Compound  Symmetry  System  Theory  Remark  Result  measured
trigonal Ga2In2SSe3  P3m1  neutral S vacancy, 32-atom supercell, elemental reference states  PBE+D3(BJ)  -  defect formation energy 3.38 eV  -
monoclinic LuYLa2O6  Pm  -  PBE  -  calculated widest gap near the Fermi level 3.990 eV; calculated gap between filled and empty levels 3.990 eV  -
TiSi  Cmmm  -  WC  -  density of states within about 0.2 eV of the Fermi level 0.568 states/eV per atom  -
LiSbTi2O6  R3  -  PBE  -  mean electronic relative permittivity 6.522; long-wavelength refractive index (mean over directions) 2.554; birefringence (extraordinary less ordinary index) -0.353  -
tetragonal GaAs  I-4m2  biaxially strained by +1% in the (001) plane  PBE  -  lattice constant a 4.119 Å; lattice constant c 5.719 Å  -
PdTe2  -  film with its surfaces parallel to the (10-10) planes, thickness ≈ 10 Å  r²SCAN  -  work function 4.91 eV  -
monoclinic ScBi2SbSe2Te4  Pm  atomically thin sheet, 2 layers thick  PBE+D3(BJ)  doubtful  electron affinity 4.47 eV  -
4H-SnS2  P63mc  sheet, 1 layer  HSE06+D3(BJ)  -  calculated band gap 2.41 eV  bulk SnS2 (4-layer polytype, P63mc): band gap 2.22 eV (optical absorption)
rhombohedral Al4Mg  R-3m  (10-11) surface, 7.6 Å thick  LDA  -  calculated band gap 0.00 eV  -
tetragonal GaAlP2  P-4m2  -  MACE-MPA-0 (machine-learned potential)  -  highest zone-centre vibration of the computed cell 416.4 cm⁻¹; energy of mixing from GaP and AlP in the F-43m structure 4.133 meV/atom  -
D023 ZrAl3  I4/mmm  (100) surface, 10.0 Å film  EAM (force field)  -  surface energy 1.03 J/m2  -
WMo3Se8  Pmm2  -  r2SCAN+rVV10  -  lattice constant a 3.308 Å; lattice constant b 13.12 Å; lattice constant c 5.731 Å  -